DFT results

r2SCAN meta-GGA predicts that the (100) facet of Fe9Sn (P4/m) has a surface energy γ of 1.8 J/m².
r2SCAN+rVV10 gives CdPb2O (I4/mmm) a compression modulus of 67 GPa.
HSE06+D3 predicts that Sb8Se3S9 (P-1) has a calculated electronic band gap of 1.6 eV.
r2SCAN meta-GGA predicts that Y2GaRuO6 (P21/c) has a V/N of 11 Å3/atom.
r2SCAN meta-GGA gives the (102) facet of GaSI7 (Pc) a surface energy γ of 0.1 J/m².
r2SCAN meta-GGA gives Zn6Mn5Ge3N14 (P3) a V/N of 11 Å3/atom.
r2SCAN, from the Fermi surface predicts that cubic SrVO3 (Pm-3m) has an average plasma frequency of 3.27 eV. In experiments on SrVO3 (Pm-3m), the plasma energy is 2.42 eV (film, Drude fit to infrared ellipsometry).
HSEsol predicts that Tl2BaHfTe4 (I-42m) has a calculated minimum direct band gap of 1.73 eV, a calculated electronic band gap E_g with SOC included of 1.53 eV, a mass density of 7.24 g/cm^3 and an E_hull (compound itself excluded from the hull) of 96 meV/atom.
a learned potential, on a structure that the potential relaxed and DFT didn't gives zirconium mononitride (P-6m2) a MLIP-relaxed volume (no DFT relaxation) of 12.15 Å3/atom, a formation energy from a machine-learning potential on its own relaxed structure without DFT relaxation of -1.485 eV per atom and a MLIP energy above competing phases (MLIP-relaxed structure, no DFT relaxation) of 426 meV/atom. In experiments on ZrN (Fm-3m), the volume is 11.99 Å³/atom (diffraction) and the formation enthalpy is -368.4 kJ/mol (298 K).
Boltzmann equation in r2SCAN predicts that Zn3InP3 (P42/nmc) (temperature: 300) has a mean phonon Γ/ω at room temperature (r2SCAN BTE) of 10.47 %.
r2SCAN meta-GGA gives HfPd2Ag3 (P4/nmm) a formation energy from the elements of -0.4 eV per atom.
r2SCAN+U gives MgGeWO6 (P42nm) (temperature: 300) a r²SCAN+U Boltzmann transport lattice thermal conductivity κ_lat along [001] at room temperature of 9.49 W/m-K and an enhancement of lattice thermal conductivity by isotopic purification at room temperature (r2SCAN+U) of 1.2 %.
Meep, on r2SCAN gives InAl3Bi3As (R3m) a wire grid polarizer contrast ratio at 365 nm of 54.3 dB and a wire-grid transmission for the passed polarisation at 365 nm of 56 %.
r2SCAN meta-GGA predicts that Mg4RhPd (F-43m) has a calculated electronic band gap of 0.0 eV.
r2SCAN meta-GGA predicts that La2MgGeO6 (R-3) (temperature: 300) has a phonon thermal conductivity κ_ph in the direction where it is highest, from the Boltzmann equation with r2SCAN at room temperature of 3.71 W/m-K, a direction-averaged phonon thermal conductivity of the isotopically pure crystal at room temperature from the Boltzmann transport equation with r2SCAN of 3.06 W/m-K, a four-phonon contribution to the total scattering rate of heat-carrying phonons at room temperature (BTE, r2SCAN) of 16.8 %, a MFP below which phonons contribute 50% of κ_lat at room temperature (r²SCAN, BTE) of 5.7 nm, an aa component of the lattice thermal conductivity tensor at room temperature (BTE with r2SCAN force constants) of 2.69 W/m-K and a component of the lattice thermal conductivity tensor along b at room temperature (DFT-r2SCAN, BTE) of 2.69 W/m-K.
r2SCAN's bands fitted to HSE06's (with spin-orbit coupling) gives Zn2SnSb2I2 (P-4m2) (temperature: 600, bands: hse06, carriers: electrons, doping: 19) a bandgap of the input band structure (HSE06 with SOC) of 1.02 eV.
a Pourbaix diagram (r2SCAN, with tabulated energies of ions and oxides) predicts that GeO2 (Pmn21) (pH: 7) has a thermodynamic driving force for aqueous decomposition at pH 7 and a potential of 1.23 V of 0.05 eV per atom, a mole fraction of constituent elements other than O and H leached or evolved as gas at 1.23 V, pH 7 of 100 % and a Pilling–Bedworth ratio for the O-containing solids formed at pH 7 and 1.23 V of 0.0.
r2SCAN+D4 predicts that As2Te (P-3m1) has a V/N of 25 Å3/atom.
r2SCAN meta-GGA predicts that TiCrTc2 (Fm-3m) has an avg. imaginary dielectric constant from band-to-band transitions (800–2500 nm) of 92.2, a volume-normalized absorption cross-section of a small spherical particle in water, averaged over λ = 700–1350 nm of 2.6 μm² per μm³ and a volume-normalized absorption cross-section of a small spherical particle in water, averaged over λ = 400–700 nm of 8.2 μm² per μm³.
r2SCAN+U+rVV10 gives CoAlO3 (R-3) a compression modulus of 268 GPa.
r2SCAN+rVV10 gives Mn7Sb2S10 (C2/m) a magnetic moment of 0.0 μ_B/atom.
r2SCAN+U predicts that TaMoO4 (P2/c) has a calculated electronic band gap of 2.5 eV.
r2SCAN meta-GGA predicts that Ra2Sr2HgSi (P21/m) has a compression modulus of 22 GPa.
an independent-particle absorption spectrum (r2SCAN, shifted to HSE06's gap) predicts that BiScO4 (P2/c) has a calculated absorption onset relative to the band gap of 0.24 eV.